Simulation summary

full-Heusler Co<sub>2</sub>FeGa, -1.6% (001) biaxial strain / mBEEF / average volume per atom: 11 Å3/atom; vs experiment: unstrained Co2FeGa (Fm-3m): volume = 11.80 Å³/atom (diffraction)
orthorhombic Ag<sub>2</sub>Pd<sub>3</sub>Sb (space group Cmmm) / PET-OMat-S (machine-learned potential) / formation energy from the elements: -0.2 eV/atom
tetragonal AuCuSn (space group I4/mmm) / r²SCAN+SOC / N(E) within ~0.2 eV of E<sub>F</sub>: 0.286 states/eV per atom
orthorhombic Al<sub>6</sub>Co<sub>5</sub>Pt (space group Cmmm) / PBEsol+DMFT / largest paramagnetic-state d-shell local moment at long times: 0.315 Bohr magnetons / max. d-shell μ<sub>inst</sub>: 1.347 Bohr magnetons / quasiparticle mass enhancement: 1.580
tetragonal Ag<sub>2</sub>CoS<sub>4</sub>Sn (space group I-4), -0.5% (001) biaxial strain / DFT-PBEsol / net spin moment: 0.0 μB per atom
InAlPSb (space group Pmc21) / DFT-r2SCAN / length of lattice vector a: 4.190 Å / lattice constant b: 7.370 Å / unit cell dimension c: 7.029 Å / density: 4.506 g/cm3 / mean NN distance: 2.524 Å
Li6MoO6 (space group R-3) / WC / hole conductivity effective mass (directional harmonic mean): 2.265 m_0
orthorhombic La<sub>4</sub>PTe<sub>3</sub> (space group Cmmm) / DFT-PBEsol / N(E) within ~0.2 eV of E<sub>F</sub>: 0.493 states/eV per atom
triclinic C<sub>6</sub>H<sub>5</sub>BrN<sub>2</sub> (space group P-1) / HSE06+D3 / computed smallest valence-to-conduction band gap at the same k-point: 3.046 eV
orthorhombic CdPb<sub>2</sub>S<sub>3</sub> (space group Amm2) / SevenNet-0 (machine-learned potential) / formation energy from the elements: -0.5 eV/atom
D019 SnV<sub>3</sub>, -0.5% (0001) biaxial strain / DFT-r2SCAN / length of lattice vector a: 5.591 Å / unit cell dimension c: 4.522 Å / density: 7.367 g/cm3 / mean NN distance: 2.591 Å / minimum first-shell coordination distance d<sub>min</sub> of Sn: 2.800 Å / distance from tin to the furthest atom in its first coordination sphere: 2.872 Å; vs experiment: unstrained SnV3 (P63/mmc): a = 5.694, c = 4.555 Å (diffraction)
hexagonal CuPbSc (space group P6<sub>3</sub>mc) / DFT-HSE06 / N(E) within ~0.2 eV of E<sub>F</sub>: 0.140 states/eV per atom